Experiment gives YNbO4 (monoclinic fergusonite, C2/c) a band gap of 4.55 eV (powder, UV-vis diffuse reflectance).
Task: estimate the DFT-HSE06 result for tetragonal YNbO4 (I41/a).
Answer: theoretical E_g 5.46 eV